Calculated properties

We ran DFT-PBEsol on Pt2In3 in P-3m1 and found that its density is 12.30 g/cc, its mean distance to the closest neighbouring atom is 2.726 Å, its lattice parameter along the a axis is 4.542 Å, its c-axis length is 5.548 Å and its mean first-shell distance at the In site is 2.960 Å. When Pt2In3 (P-3m1) is measured, a = 4.53, c = 5.51 Å (D5_13).
We ran DFT-PBE on NaCl-type InP and found that its density is 5.701 g/cc, its mean distance to the closest neighbouring atom is 2.769 Å, its lattice parameter along the a axis is 5.538 Å and its ⟨d⟩ from the P site to its 6 NNs is 2.769 Å. Experiment gives InP (F-43m) a density of 4.79 g/cm³ (300 K).
We ran DFT-PBE on LaSi2TaO8 in I-4m2 and found that its density is 5.734 g/cc, its mean distance to the closest neighbouring atom is 1.762 Å, its lattice parameter along the a axis is 6.951 Å, its c-axis length is 6.042 Å and its ⟨d⟩ from the La site to its 8 NNs is 2.410 Å.
We ran DFT-PBEsol on Y6ScAlN8 in C2/m and found that its density is 5.642 g/cc, its mean distance to the closest neighbouring atom is 2.337 Å, its lattice parameter along the a axis is 21.84 Å, its b-axis length is 3.340 Å, its c-axis length is 5.816 Å and its lattice angle β of the conventional cell is 95.45 °.
We ran r²SCAN+rVV10 on Ta2Mo2SeTe7 in Pm and found that its density is 8.225 g/cc, its mean distance to the closest neighbouring atom is 2.720 Å, its lattice parameter along the a axis is 6.401 Å, its b-axis length is 3.513 Å, its c-axis length is 13.73 Å and its lattice angle β of the conventional cell is 93.99 °.
We ran PBE+D3(BJ) on As₂Te₂O in R3m, No. 160 and found that its density is 6.597 g/cc, its mean distance to the closest neighbouring atom is 2.610 Å, its lattice parameter along the a axis is 3.793 Å, its c-axis length is 25.52 Å and its ⟨d⟩ from the O site to its 3 NNs is 2.471 Å.
We ran DFT-PBEsol on Hg4S3Te in Cm and found that its density is 7.733 g/cc, its mean distance to the closest neighbouring atom is 2.565 Å, its lattice parameter along the a axis is 15.80 Å, its b-axis length is 4.272 Å, its c-axis length is 7.360 Å and its lattice angle β of the conventional cell is 117.5 °.
We ran DFT-PBEsol on GeCd2Zn5O8 in P3m1 and found that its density is 5.906 g/cc, its mean distance to the closest neighbouring atom is 2.015 Å, its lattice parameter along the a axis is 3.312 Å, its c-axis length is 22.27 Å and its ⟨d⟩ from the Ge site to its 4 NNs is 2.173 Å.
When L12 Mg₃Sn is calculated with DFT-PBEsol, the density is 3.624 g/cc, the mean distance to the closest neighbouring atom is 3.143 Å, the lattice parameter along the a axis is 4.445 Å and the ⟨d⟩ from the Mg site to its 12 NNs is 3.143 Å. As measured, Mg3Sn (Pm-3m) has a = 4.53 Å (nanostructure, aberration-corrected STEM).
When Sn4C3Ge in Amm2 is calculated with DFT-r2SCAN, the density is 6.370 g/cc, the mean distance to the closest neighbouring atom is 2.261 Å, the lattice parameter along the a axis is 3.739 Å, the b-axis length is 7.586 Å, the c-axis length is 10.73 Å and the mean first-shell distance at the Sn site is 2.262 Å.
We ran DFT-PBEsol on BaCO3 in R-3c and found that its density is 3.930 g/cc, its mean distance to the closest neighbouring atom is 1.571 Å, its lattice parameter along the a axis is 5.385 Å and its ⟨d⟩ from the Ba site to its 6 NNs is 2.668 Å. Experiment gives BaCO3 (witherite, Pnma) a density of 4.3 g/cm³.
When B₆N₅As in P6̄2m, No. 189 is calculated with rev-vdW-DF2, the density is 2.808 g/cc, the mean distance to the closest neighbouring atom is 1.512 Å, the lattice parameter along the a axis is 4.619 Å, the c-axis length is 6.716 Å and the ⟨d⟩ from the As site to its 3 NNs is 1.813 Å.
When B2NP in P3m1 is calculated with DFT-PBEsol, the density is 3.183 g/cc, the mean distance to the closest neighbouring atom is 1.689 Å, the lattice parameter along the a axis is 2.876 Å, the c-axis length is 4.852 Å and the mean first-shell distance at the B site is 1.695 Å.
We ran rVV10 on BN in Fmm2, No. 42 and found that its density is 2.247 g/cc, its mean distance to the closest neighbouring atom is 1.452 Å, its lattice parameter along the a axis is 2.518 Å, its b-axis length is 6.691 Å, its c-axis length is 4.355 Å and its shortest distance between boron and a neighbouring atom is 1.452 Å. Measurements on BN (zincblende, F-43m) find a density of 3.45 g/cm³ (experimental, not X-ray).
When TlSbO₃ in R3̄, No. 148 is calculated with DFT-r2SCAN, the density is 6.883 g/cc, the mean distance to the closest neighbouring atom is 2.108 Å, the lattice parameter along the a axis is 5.332 Å and the ⟨d⟩ from the Tl site to its 6 NNs is 3.091 Å. Experimentally, it has a = 5.315, c = 21.514 Å (powder, X-ray diffraction).
When NbF₅ in I4/m, No. 87 is calculated with PBE+D3(BJ), the density is 3.431 g/cc, the mean distance to the closest neighbouring atom is 1.901 Å, the lattice parameter along the a axis is 6.669 Å, the c-axis length is 4.089 Å and the ⟨d⟩ from the Nb site to its 6 NNs is 1.929 Å. Measurements on NbF5 (monoclinic, C2/m) find a density of 3.54 g/cm³ (calculated from X-ray cell).
We ran DFT-PBEsol on Pb₂ZrSnO₆ in Pmm2, No. 25 and found that its density is 8.506 g/cc, its mean distance to the closest neighbouring atom is 2.126 Å, its lattice parameter along the a axis is 4.106 Å, its b-axis length is 8.169 Å, its c-axis length is 4.192 Å and its ⟨d⟩ from the Sn site to its 5 NNs is 2.044 Å.
We ran DFT-PBEsol on PdC₆ in P6/mmm, No. 191 and found that its density is 4.489 g/cc, its mean distance to the closest neighbouring atom is 1.575 Å, its lattice parameter along the a axis is 4.316 Å, its c-axis length is 4.092 Å and its ⟨d⟩ from the Pd site to its 12 NNs is 2.507 Å.
We ran DFT-PBEsol on ordered Hf₀.₇₅Zr₀.₂₅O₂ in C2/c, No. 15 and found that its density is 9.609 g/cc, its mean distance to the closest neighbouring atom is 2.056 Å, its lattice parameter along the a axis is 10.07 Å, its b-axis length is 10.07 Å, its c-axis length is 7.194 Å and its lattice angle β of the conventional cell is 134.4 °.
When ordered Sc₀.₅Ga₀.₅N in R3̄m, No. 166 is calculated with DFT-PBE, the density is 5.578 g/cc, the mean distance to the closest neighbouring atom is 2.187 Å, the lattice parameter along the a axis is 3.123 Å, the c-axis length is 30.17 Å and the ⟨d⟩ from the Ga site to its 6 NNs is 2.172 Å.
When ordered Sc₀.₅In₀.₅N in P4/mmm, No. 123 is calculated with DFT-PBE, the density is 6.335 g/cc and the mean distance to the closest neighbouring atom is 2.299 Å.
We ran DFT-r2SCAN on Mg6AgSb in Amm2 and found that its density is 3.565 g/cc, its mean distance to the closest neighbouring atom is 2.934 Å, its lattice parameter along the a axis is 5.049 Å, its b-axis length is 6.177 Å, its c-axis length is 11.22 Å and its ⟨d⟩ from the Ag site to its 8 NNs is 2.952 Å.
When cubic LaAlO₃ in Pm3̄m, No. 221 ((110) plane strained biaxially by -3%) is calculated with DFT-PBEsol, the density is 6.918 g/cc, the mean distance to the closest neighbouring atom is 1.999 Å, the shortest La nearest-neighbour distance is 2.587 Å, the maximum first-shell La–neighbour separation r_max is 2.713 Å and the ε_zz (z normal to the (110) plane) is 1.734 %. In the lab, unstrained LaAlO3 (pseudocubic perovskite, R-3c) shows a density of 6.51 g/cm³ (single crystal, 298 K).
We ran PBE+D3(BJ) on SbB₇N₈ in Imm2, No. 44 and found that its density is 3.179 g/cc, its mean distance to the closest neighbouring atom is 1.508 Å, its lattice parameter along the a axis is 2.613 Å, its b-axis length is 25.87 Å, its c-axis length is 4.783 Å and its ⟨d⟩ from the Sb site to its 3 NNs is 1.834 Å.
When LaYTi₂O₆ in Fm3̄m, No. 225 is calculated with DFT-PBEsol, the density is 5.984 g/cc, the mean distance to the closest neighbouring atom is 2.098 Å, the lattice parameter along the a axis is 7.751 Å and the ⟨d⟩ from the Ti site to its 6 NNs is 1.938 Å.
When ordered Na₀.₅Li₀.₅Ti₂O₄ in F4̄3m, No. 216 is calculated with DFT-PBE, the density is 3.660 g/cc, the mean distance to the closest neighbouring atom is 2.027 Å, the lattice parameter along the a axis is 8.591 Å and the ⟨d⟩ from the Na site to its 4 NNs is 2.128 Å.
When NiCdZnO3 in Imm2 is calculated with DFT-PBE, the density is 5.851 g/cc, the mean distance to the closest neighbouring atom is 2.020 Å, the lattice parameter along the a axis is 3.400 Å, the b-axis length is 3.432 Å, the c-axis length is 13.84 Å and the ⟨d⟩ from the Ni site to its 4 NNs is 1.955 Å.
When Cr₃Re in P4/mmm, No. 123 is calculated with DFT-r2SCAN, the density is 11.62 g/cc, the mean distance to the closest neighbouring atom is 2.514 Å, the lattice parameter along the a axis is 4.101 Å, the c-axis length is 2.909 Å and the ⟨d⟩ from the Cr site to its 8 NNs is 2.514 Å.
We ran DFT (LDA) on GaTaO₄ in P1, No. 1 and found that its density is 6.274 g/cc, its mean distance to the closest neighbouring atom is 1.836 Å, its lattice parameter along the a axis is 5.043 Å, its b-axis length is 5.208 Å and its c-axis length is 10.89 Å.
When Zr₃Sn₃N₈ in P6̄, No. 174 is calculated with DFT-PBE, the density is 5.059 g/cc, the mean distance to the closest neighbouring atom is 2.059 Å, the lattice parameter along the a axis is 8.963 Å, the c-axis length is 3.500 Å and the ⟨d⟩ from the Zr site to its 4 NNs is 2.068 Å.
When ordered Hf₀.₂₅Zr₀.₇₅N in P3̄m1, No. 164 (P3̄m1-ordered, unlike-pair fraction 12%) is calculated with DFT-PBE, the density is 8.774 g/cc, the mean distance to the closest neighbouring atom is 2.286 Å, the lattice parameter along the a axis is 3.182 Å and the c-axis length is 21.94 Å.
When ordered Sn₀.₅Ge₀.₅Se in Cm, No. 8 is calculated with rev-vdW-DF2, the density is 5.707 g/cc, the mean distance to the closest neighbouring atom is 2.654 Å, the lattice parameter along the a axis is 8.842 Å, the b-axis length is 8.101 Å, the c-axis length is 12.16 Å and the lattice angle β of the conventional cell is 111.1 °.